According to r²SCAN+D3(BJ), InGa2PBi2 [P3m1] (remark: doubtful: it includes the strain energy of another functional's geometry) has an E_f of -0.01 eV/atom.

At the DFT (PBEsol) level, antiperovskite manganese copper nitride (remark: not the ground state) shows a lowest q = 0 optical phonon frequency ν_opt (minus sign if imaginary) of 139.8 1/cm.

According to HSE06 hybrid DFT, Cu2CoCrO4 [C2/m, no. 12] (+1.2% biaxial strain parallel to (001)) has a magnetic moment per atom of 0.00 μB/atom.

At the DFT (PBEsol) level, RbHgBiBr3Cl3 [P1, no. 1] shows an orientationally averaged electronic relative permittivity ε_r,∞ of 3.549 and a static refractive index n(0) averaged over directions of 1.884.

According to HSE06 hybrid DFT, zirconium orthogermanate [I-4m2, no. 119] (lattice fixed to that of ZrSnO4) has a theoretical smallest valence-to-conduction band gap at the same k-point of 4.022 eV.

At the SCAN level, Sr2MgZn [P4/mmm, no. 123] shows a density of electronic states g(E) within roughly 0.2 eV on either side of the Fermi level of 0.750 states/eV per atom and a ⟨v_F⟩ of 4.483 10⁵ m/s.

According to DFT-LDA, In3Ni2 [Immm, no. 71] (remark: doubtful: it includes the strain energy of another functional's geometry) has an E_f of 0.02 eV/atom. Measurements on In3Ni2 (P-3m1) find a formation enthalpy of -104 kJ/mol (at 298 K).

At the LDA+U level, AgCuAl2O4 [P-6m2, no. 187] (-1.2% biaxial strain parallel to (0001)) (remark: without LO-TO splitting) shows a top zone-centre optical mode of 847 1/cm.

At the PBEsol+SOC level, CaLaNiCu [Amm2, no. 38] (uniaxial [001] strain of -4.5%) shows a theoretical energy gap of 0.00 eV.

According to SevenNet-0 (machine-learned potential), SrAg2Se2 [R-3m, no. 166] (remark: without LO-TO splitting) has a top zone-centre optical mode of 137 1/cm.

At the PET-OMat-S (machine-learned potential) level, CdZnSe2 [Pmc21] shows an average lattice thermal conductivity at room temperature of 5.367 W/(m·K) and a directionally averaged lattice thermal conductivity at room temperature without isotope scattering of 5.464 W/(m·K).

According to AM05, Nb6WAl [Cmmm, no. 65] has a density of electronic states g(E) within roughly 0.2 eV on either side of the Fermi level of 0.770 states/eV per atom.